First-principles data

tetragonal tungsten disilicide (001) grown on orthorhombic Pb2OClF(010)
functional: r2SCAN+rVV10
remark: this method failed a lab check: work of separation
work of interfacial separation: 0.583 J m⁻²

2D heterostructure W0.5Mo0.5Se2/MoSSe
functional: HSE06 with r2SCAN's spin-orbit shift
calculated band gap of MoSSe: 1.94 eV
calculated band gap of W0.5Mo0.5Se2: 1.76 eV

trigonal platinum diselenide (0001) grown on orthorhombic calcium sulfate (001)
functional: r2SCAN+rVV10
remark: this method failed a lab check: work of separation
work of interfacial separation: 0.253 J m⁻²

orthorhombic iron carbide (110) grown on tetragonal tungsten monoboride (112)
functional: r2SCAN+rVV10
work of interfacial separation: 4.82 J m⁻²
minimum distance across the interface d_min: 2.03 Å
work function difference (Fe3C minus WB): -0.324 eV

rhombohedral sodium lutetium sulfide (0001)/monoclinic Bi2Se3O10(110) interface, fit 2
functional: r2SCAN+rVV10 with HSE06 band edges
Ev(NaLuS2) - Ev(Bi2Se3O10): 2.49 eV
Ec(NaLuS2) - Ec(Bi2Se3O10): 1.05 eV

cubic ScPt3(110)/cubic cadmium sulfide (110) contact
functional: r2SCAN+rVV10 with HSE06 band edges
remark: this method failed a lab check: a barrier's change between two metals on one substrate
barrier height ΦBn: 0.193 eV
barrier height ΦBp: 1.92 eV

Pca21 HfO2(110) on Cmcm MgTi2O5(001), fit 3
functional: r2SCAN+rVV10
work of interfacial separation: 2.23 J m⁻²
minimum distance across the interface d_min: 1.82 Å
interface dipole barrier: -0.961 eV

R-3m SrZrN2(10-14) on P42/mnm SnO2(100)
functional: r2SCAN+rVV10
work of interfacial separation: 1.62 J m⁻²
minimum distance across the interface d_min: 2.14 Å
interface dipole barrier: -3.40 eV

2D heterostructure In2Se3-tet/bismuth selenide
functional: r2SCAN+rVV10
remark: unreliable, as it has next to no gap
E_bind: 12.7 meV Å⁻²
interlayer spacing: 3.38 Å
interfacial dipole step ΔV: -0.0241 eV

cubic SiGe(110) grown on orthorhombic AlInN2(100) [wurtzite (11-20)]
functional: r2SCAN+rVV10
work of interfacial separation: 2.14 J m⁻²
minimum distance across the interface d_min: 1.71 Å
interface dipole barrier: 1.08 eV

Pm-3m ScPt3(100) on R-3m RbDyS2(10-11)
functional: r2SCAN+rVV10 with HSE06 band edges
remark: this method failed a lab check: a barrier's change between two metals on one substrate; 4f levels left out
barrier height ΦBn: 1.17 eV
barrier height ΦBp: 1.97 eV

cubic ErAuSn(110) grown on tetragonal AlInP2(112) [zincblende (110)]
functional: r2SCAN+rVV10
work of interfacial separation: 1.55 J m⁻²
minimum distance across the interface d_min: 2.56 Å
interface dipole barrier: -0.507 eV

P6322 BaAl2O4(0001) on P-3m1 TiS2(0001)
functional: r2SCAN+rVV10 with HSE06 band edges
Ev(BaAl2O4) - Ev(TiS2): -0.758 eV
Ec(BaAl2O4) - Ec(TiS2): 4.26 eV

fcc nickel(100) grown on cubic calcium oxide (100)
functional: r2SCAN+rVV10
minimum distance across the interface d_min: 2.14 Å
interface dipole barrier: 3.12 eV

monoclinic magnesium metagermanate (11-1) grown on ε-GaSe(0001)
functional: r2SCAN+rVV10
work of interfacial separation: 0.329 J m⁻²
minimum distance across the interface d_min: 3.15 Å
interface dipole barrier: 0.171 eV

3C-Ag(111) grown on cubic copper tantalum sulfide (110)
functional: r2SCAN+rVV10
remark: this method failed a lab check: work of separation
work of interfacial separation: 0.930 J m⁻²

rhombohedral NaRhO2(0001)/cubic gallium arsenide (110) interface
functional: r2SCAN+rVV10 with HSE06 band edges
Ev(NaRhO2) - Ev(GaAs): 0.131 eV
Ec(NaRhO2) - Ec(GaAs): 2.07 eV

trigonal lanthanum oxysulfide (01-11)/titanium dioxide (100) (P42/mnm) interface
functional: r2SCAN+rVV10 with HSE06 band edges
Ev(La2O2S) - Ev(TiO2): 1.67 eV
Ec(La2O2S) - Ec(TiO2): 2.38 eV

Li2HfF6 (lithium hexafluorohafnate) (space group P-31m, no. 162)
functional: r2SCAN meta-GGA
cell volume per atom: 10.8 Å^3/atom
observed: volume 11.06 Å³/atom (293 K, diffraction)

CGaZr3 (space group Pm-3m, no. 221)
functional: r2SCAN meta-GGA
net spin moment: 0.00 μ_B/atom

P-31c Ti3O(0001) on Fm-3m LaN(100)
functional: r2SCAN+rVV10
minimum distance across the interface d_min: 1.92 Å
interface dipole barrier: 2.47 eV

WSeS on PtSSe
functional: r2SCAN+rVV10
E_bind: 16.0 meV Å⁻²
interlayer spacing: 3.45 Å
interfacial dipole step ΔV: 0.0170 eV

film of Hf3Co on a-Al2O3
functional: r2SCAN with HSE06 band edges
remark: a learned potential made the glass; doubtful
barrier height ΦBp: 4.78 eV

Ru(0001) on ZrSiO4(101) (zircon structure)
functional: r2SCAN+rVV10
interfacial separation: 2.20 Å